{"formula": "YBiIn2O6", "sg": "P-6m2", "case": "2/2 superlattice", "xc": "MACE-MPA-0 (machine-learned potential)", "cell volume per atom [Å^3/atom]": 15.1}
{"formula": "Sr2LiCuP2", "sg": "Pmm2", "case": "1 + 1 superlattice", "xc": "GGA-PBEsol", "cell volume per atom [Å^3/atom]": 20.9}
{"formula": "ordered ZnSe0.5S0.5", "sg": "P3m1", "case": "2/2 superlattice", "xc": "GGA-PBEsol", "cell volume per atom [Å^3/atom]": 20.8}
{"formula": "Au2InSn", "sg": "P-6m2", "case": "1/1 superlattice", "xc": "MS0", "cell volume per atom [Å^3/atom]": 21.7}
{"formula": "Ta2NbMo3", "sg": "R-3m", "xc": "HISS", "cell volume per atom [Å^3/atom]": 17.1}
{"formula": "HfZrNi2Ge4", "sg": "P4mm", "xc": "HSE12", "cell volume per atom [Å^3/atom]": 15.9}
{"formula": "HfTiInGa", "sg": "P4mm", "xc": "r²SCAN", "cell volume per atom [Å^3/atom]": 18.5}
{"formula": "Cu10InPb", "sg": "Pmmm", "xc": "MACE-MPA-0 (machine-learned potential)", "cell volume per atom [Å^3/atom]": 13.9}
{"formula": "TaPd5", "sg": "C2/m", "xc": "HSE", "cell volume per atom [Å^3/atom]": 15.1}
{"formula": "SrMgO4", "sg": "C2", "xc": "GGA-PBEsol", "cell volume per atom [Å^3/atom]": 12.1}
{"formula": "NbIr3", "sg": "P63/mmc", "observed": "NbIr3 (Pm-3m): volume 14.75 Å³/atom (diffraction)", "xc": "r²SCAN", "cell volume per atom [Å^3/atom]": 14.8}
{"formula": "Ag2CuNi", "sg": "Cmm2", "case": "2/2 superlattice", "xc": "GGA-PBEsol", "cell volume per atom [Å^3/atom]": 13.7}
{"formula": "VZnCd2", "sg": "P4/mmm", "xc": "PET-OMat-S (machine-learned potential)", "cell volume per atom [Å^3/atom]": 18.0}
{"formula": "AgHgAl2O4", "sg": "P-6m2", "xc": "r²SCAN", "cell volume per atom [Å^3/atom]": 11.6}
{"formula": "NaSrSb", "sg": "F-43m", "xc": "WC", "cell volume per atom [Å^3/atom]": 36.1}
{"formula": "RbZnP", "sg": "P63/mmc", "xc": "rMS-RPBEl", "cell volume per atom [Å^3/atom]": 27.5}